DFT results

MgCrV2O6 (R3) / r2SCAN / volume per atom: 9.8 Å^3/atom
LaHfSbO6 (P312) / HSE06 / volume per atom: 14.4 Å^3/atom
Fe3LaSi2 (No. 191) / r2SCAN / volume per atom: 15.5 Å^3/atom
K7Rb2Cl11 (No. 10) / r²SCAN+rVV10 / volume per atom: 33.1 Å^3/atom
Hg3K2Se4 (No. 62), no spin / r²SCAN+rVV10 / volume per atom: 28.9 Å^3/atom
SnCoF6 (No. 148) / PBE / volume per atom: 14.6 Å^3/atom; vs measured: volume 13.65 Å³/atom (diffraction)
RuRhO4 (No. 65) / r2SCAN / volume per atom: 10.4 Å^3/atom
K5As2O4N9 (No. 1) / LDA / volume per atom: 17.3 Å^3/atom
VMnCl6 (No. 43) / PBE / volume per atom: 25.8 Å^3/atom
ZrAlK3Br10 (No. 1) / r2SCAN / volume per atom: 37.1 Å^3/atom
Sc2IrAuSb2 (I-42d) / PBE / volume per atom: 22.2 Å^3/atom
MgLuO2F (No. 194) / HSE06 / volume per atom: 12.5 Å^3/atom
NiY2Si3 (No. 191) / r2SCAN / volume per atom: 18.4 Å^3/atom
Re2WB (No. 62) / PBE / volume per atom: 12.8 Å^3/atom
BaZnCO3F2 (No. 176) / r²SCAN+rVV10 / volume per atom: 12.2 Å^3/atom; vs measured: volume 12.56 Å³/atom (diffraction)
Al3SbSe4 (No. 12) / r²SCAN+rVV10 / volume per atom: 27.9 Å^3/atom
NiAgF3 (No. 148) / r2SCAN / volume per atom: 13.4 Å^3/atom
PdNiK2F6 (No. 87) / r²SCAN+U / volume per atom: 14.1 Å^3/atom
D022 Ni3Nb, no spin / r2SCAN / volume per atom: 12.1 Å^3/atom; vs measured: Ni3Nb (I4/mmm): volume 12.14 Å³/atom (diffraction)
(H3O)Cs2(HSO4)(SO4)·H2O (P1) / r2SCAN / volume per atom: 17.5 Å^3/atom
ScLi3Cl6 (No. 12) / PBE / volume per atom: 21.7 Å^3/atom
copper germanium selenide (No. 25) / r2SCAN / volume per atom: 21.9 Å^3/atom; vs measured: Cu2GeSe3 (Cc): volume 21.48 Å³/atom (293 K, diffraction)
RuTiTe (No. 216) / r2SCAN / volume per atom: 18.9 Å^3/atom
cubic nickel diphosphide / r2SCAN / volume per atom: 13.4 Å^3/atom; vs measured: NiP2 (C2/c): volume 14.50 Å³/atom (diffraction)